First-principles data

Compound & Symmetry & Case & Method & Remark & Computed band-gap energy [eV] & expt. \\
\hline
CdGeBr6 & - & isolated sheet & HSEsol & - & 2.64 & - \\
intermetallic BaSn5 & #191 & - & r²SCAN+rVV10 & - & 0.00 & band gap 0 eV (hP6-BaSn5 type, a metal, no gap) \\
zinc-blende AlP & F-43m & (110) surface, 3.9 Å film & HSE06@PBE & - & 3.11 & bulk AlP (zincblende, F-43m): band gap 2.45 eV (298 K, indirect) \\
SnSb2S2Te2 & #160 & isolated sheet, N = 2 layers & optB88-vdW & - & 0.16 & - \\
InGaS3 (indium gallium sulfide) & #155 & - & HSE06@PBE & - & 1.33 & InGaS3 (P61): band gap 2.73 eV (imaging spectroscopic ellipsometry) \\
orthorhombic MgGeN2 & #33 & - & PBE0@PBE & - & 4.76 & MgGeN2 (Pna21): band gap 4.28 eV (film, optical transmittance) \\
TaAl12 & Im-3 & (001) surface, 7.7 Å film & PBEsol & - & 0.00 & - \\
Rb4PdPtC4 (rubidium palladium platinum carbide) & #12 & - & PBE & - & 1.31 & - \\
β-Ge3N4 & - & - & HSE06@PBE & - & 3.27 & - \\
ordered IrAl0.25Ga0.75 & #229 & - & PBE & - & 0.00 & - \\
ordered Si0.125Ge0.875 & #215 & - & LDA & - & 0.21 & - \\
WZ GaAs & - & (10-10)-oriented surface, 6.9 Å thick film & PBE0@PBE & - & 2.37 & GaAs (phase not stated): band gap 1.43 eV (low-temperature grown) \\
anatase IrO2 & - & (1 1 0)-oriented surface, 4.1 Å thick film & r²SCAN+D3(BJ) & - & 0.00 & bulk IrO2 (rutile, P42/mnm): band gap 0 eV (metallic, no gap) \\
Ti3SiO8 & #21 & - & PBE & - & 2.10 & - \\
Si5C2Ge3 & Imm2 & (100) surface, 3.5 Å film & LDA & - & 0.69 & - \\
KO3Br & #160 & (11-20)-oriented surface, 14.8 Å thick film & HSE06 & - & 5.47 & - \\
FeAsS & P21/c & (001) surface, 5.3 Å film & PW91 & doubtful: the gap is so narrow that the bands may be crossed or inverted & 0.02 & bulk FeAsS (P21/c): band gap 0.78 eV \\
ilmenite CdSnO3 & #148 & - & LDA & - & 1.11 & band gap 3.07 eV (ilmenite) \\
ordered AlSe0.5S0.5 & #186 & isolated sheet, N = 3 layers & r²SCAN+D4 & - & 1.81 & - \\
FeNiGeSi & #4 & (1 0 0)-oriented surface, 13.6 Å thick film & PBE+rVV10L & doubtful & 0.00 & - \\
CdZn2O3 & C2 & - & HSE06@PBE & - & 1.71 & - \\
chalcopyrite ZnGeAs2 & #122 & (1 1 0)-oriented surface, 6.1 Å thick film & PBEsol & doubtful: the gap is so narrow that the bands may be crossed or inverted & 0.08 & bulk ZnGeAs2 (chalcopyrite, I-42d): band gap 1.15 eV (300 K) \\
rutile-type CrO2 & - & (0 0 1)-oriented surface, 7.2 Å thick film & PBE & - & 0.00 & - \\
AuAlAsBr & #9 & - & HSE06@PBE & - & 2.01 & - \\
zinc-blende CdSe & F-43m & - & PBEsol & - & 0.47 & band gap 1.7 eV (zincblende, 300 K) \\
MnRuP2 (manganese ruthenium phosphide) & #11 & (0 0 1)-oriented surface, 6.0 Å thick film & PBE & doubtful & 0.00 & - \\
ordered Ga0.2Al0.8P & #119 & (1 0 0)-oriented surface, 5.8 Å thick film & r2SCAN & - & 0.69 & - \\
rock-salt CsCl & - & (1 1 0)-oriented surface, 7.5 Å thick film & HSE06+D3(BJ) & - & 5.00 & bulk CsCl (Pm-3m): band gap 8.3 eV \\
m-HfO2 & - & (0 1 0)-oriented surface, 7.8 Å thick film & HSE06@PBE & - & 3.40 & bulk HfO2 (monoclinic, P21/c): band gap 5.8 eV \\
Ga3AlN4 & Cm & (010) surface, 8.0 Å film & HSE06@PBE & - & 3.05 & Al0.25Ga0.75N (alloy): optical gap 4.2 eV (film, nanostructure, 10 K, approximate absorption edge, waveguide layer in GaN quantum dot heterostructure, photoluminescence excitation) \\
B20 RuSi & - & (0 0 1)-oriented surface, 11.8 Å thick film & PBE0 & - & 0.00 & bulk RuSi (P213): band gap 0.26 eV (electrical transport) \\
Cd2ZnS2Se & I-4m2 & (100) surface, 6.1 Å film & PBEsol & - & 1.54 & - \\